First-principles data

DFT-r2SCAN predicts that FeLaN<sub>2</sub> in I-42d, no. 122 has a computed lowest direct bandgap of 0.97 eV.
DFT-r2SCAN gives orthorhombic NiGe a mean atomic volume of 13.3 Å³/atom. When NiGe (Pnma) is measured, the volume is 13.40 Å³/atom (diffraction).
DFT-r2SCAN gives RuCo<sub>3</sub> in P6<sub>3</sub>/mmc, no. 194 a maximum atomic magnetic moment μ<sub>max</sub> of 1.94 μB, a saturation magnetization of 1.63 T, a modulus of the electron spin polarization P(E<sub>F</sub>) of 32 % and an E(lowest non-FM order) − E(FM) of 19 meV per magnetic atom.
DFT-r2SCAN gives Mg<sub>2</sub>Ca<sub>3</sub>As<sub>2</sub>S<sub>2</sub> in R-3m, no. 166 a D<sub>calc</sub> of 3.03 g/cm3, an energy above the lowest-energy combination of other phases of 27 meV/atom and an atomisation energy per atom of 4.07 eV atom⁻¹.